ScAcSeO6 (P312, trigonal) by mTASK -> theoretical smallest valence-to-conduction band gap at the same k-point 3.970 eV
B20 RuSi, (001) plane strained biaxially by +2.25%, remaining dimensions unchanged by HSE06 -> theoretical smallest valence-to-conduction band gap at the same k-point 0.835 eV, ΔE vs. the undeformed cell 20.14 meV atom⁻¹, average in-plane normal stress (+ tensile, − compressive) 10.73 GPa [experimental value: unstrained RuSi (P213): band gap = 0.31 eV (activated resistivity)]
SnC2N4 (Pn-3m, cubic) by LDA -> theoretical smallest valence-to-conduction band gap at the same k-point 3.808 eV
Na2LiAlI4 (I4/mmm) by HSE06 -> theoretical smallest valence-to-conduction band gap at the same k-point 1.682 eV
Al2Ga2N3P (Cmm2, orthorhombic), (001) plane strained biaxially by +1.5%, remaining dimensions unchanged by TPSSh -> theoretical smallest valence-to-conduction band gap at the same k-point 0.738 eV
HfSiGe2O8 (Pmmm) by HSE06 -> theoretical smallest valence-to-conduction band gap at the same k-point 3.377 eV
ordered KBa0.5Sr0.5I3 (R3, rhombohedral), (0001) plane strained biaxially by -1.5%, remaining dimensions unchanged by HSE06 -> theoretical smallest valence-to-conduction band gap at the same k-point 5.183 eV
ordered In0.8Al0.2P (R3m, rhombohedral) by HSE06 -> theoretical smallest valence-to-conduction band gap at the same k-point 1.718 eV [experimental value: In0.8Al0.2P (P63mc): band gap = 1.8 eV (nanostructure, 300 K, broad cathodoluminescence peak assigned to the shell)]